GGA-PBEsol predicts that NbTl₂FrS₄ [I4̄2m, No. 121] has an E_form of -0.81 eV/atom. DFT-LDA gives SnPbIn₂Rb₂ [P4mm, No. 99] an E_form of -0.30 eV/atom. OFR2 gives IrPt₃Mo₄ [Cmm2, No. 35] (remark: doubtful: it includes the strain energy of another functional's geometry) an E_form of -0.36 eV/atom. r2SCAN meta-GGA gives AgCu4 [I4/m] an E_form of 0.08 eV/atom. GGA-PBEsol predicts that IrC2 [Immm] has an E_form of 1.02 eV/atom. r²SCAN+rVV10 predicts that Cu₄Mo [I4/m, No. 87] has an E_form of 0.32 eV/atom. vdW-DF2 gives Au₃SbSe₄ [I4̄2m, No. 121] an E_form of -0.01 eV/atom. DFT-LDA gives MoWO₄ [Cmmm, No. 65] (remark: doubtful: it includes the strain energy of another functional's geometry) an E_form of -2.33 eV/atom. PET-OMAD-S (machine-learned potential) predicts that FeB-type TiSi [Pnma, No. 62] has an E_form of -0.86 eV/atom. As measured, TiSi (Pnma) has a formation enthalpy of -143 kJ/mol, or -0.741 eV/atom (mass spectrometry). rVV10 gives PrHI₂ [P6₃/mmc, No. 194] an E_form of -1.55 eV/atom. OFR2 predicts that YNbGe [P4/nmm] (remark: doubtful: it includes the strain energy of another functional's geometry) has an E_form of -0.70 eV/atom. HSE06 hybrid DFT predicts that cubic GeTe (remark: doubtful: it includes the strain energy of another functional's geometry) has an E_form of -0.01 eV/atom. In experiments on GeTe (R3m), the formation enthalpy is -0.174 eV/atom. HSE06 hybrid DFT gives Au₂Nb₂Sr [I4/mmm, No. 139] an E_form of 0.04 eV/atom. r²SCAN+rVV10 gives PdS₆F₂ [C2/m, No. 12] an E_form of -0.55 eV/atom. SG4 gives TiPtCu [P4/nmm] an E_form of -0.57 eV/atom. GGA-PBEsol gives HgAg₂GeS₂Se₂ [Fmm2, No. 42] an E_form of -0.20 eV/atom. MS-PBEl gives BaCaMo2N2 [P-4m2] an E_form of -0.09 eV/atom. GGA-PBEsol predicts that GaCo₆Mo [P4/mmm, No. 123] has an E_form of -0.09 eV/atom. r²SCAN+D3(BJ)-ATM gives SnCaBaF₈ [Cm, No. 8] an E_form of -3.56 eV/atom. DFT-LDA gives MoHfP [P6̄2m, No. 189] an E_form of -1.07 eV/atom. GGA-PBEsol predicts that SrSiO₃ [P2₁2₁2₁, No. 19] has an E_form of -3.05 eV/atom. Measurements on SrSiO3 (C2/c) find a formation enthalpy of -390.4 kcal/mol (298 K). r²SCAN+D3(BJ) gives CuAgLaCa [F4̄3m, No. 216] (remark: doubtful: it includes the strain energy of another functional's geometry) an E_form of -0.18 eV/atom. DFT-LDA gives ZnAg₂SiS₂TeSe [P1, No. 1] (remark: doubtful: it includes the strain energy of another functional's geometry) an E_form of -0.33 eV/atom. GGA-PBEsol predicts that Ti4GaAlN2 [P-6m2] has an E_form of -1.32 eV/atom. r2SCAN meta-GGA gives Tl2AlGaS4 [I-42m] an E_form of -0.85 eV/atom. PET-OMat-S (machine-learned potential) predicts that InRhMn₂ [F4̄3m, No. 216] (remark: not the ground state) has an E_form of -0.05 eV/atom. MACE-MPA-0 (machine-learned potential) gives Ru₂TaZr [Fm3̄m, No. 225] an E_form of -0.46 eV/atom. TM gives InLa₂Te [P4/mmm, No. 123] an E_form of -0.98 eV/atom. r²SCAN+D3(BJ)-ATM gives PtCaO₃ [Cmcm, No. 63] an E_form of -1.83 eV/atom. PET-OMat-S (machine-learned potential) predicts that Sn₂Mn [Pnnm, No. 58] (remark: not the ground state) has an E_form of 0.16 eV/atom. In the lab, Sn2Mn (tetragonal, I4/mcm) shows a formation enthalpy of -27.4 kJ/mol (298 K). r²SCAN+SOC predicts that MoTaC2 [P3m1] has an E_form of -0.11 eV/atom. HSE06 hybrid DFT predicts that In₂MgS₄ [P4̄2m, No. 111] has an E_form of -0.94 eV/atom.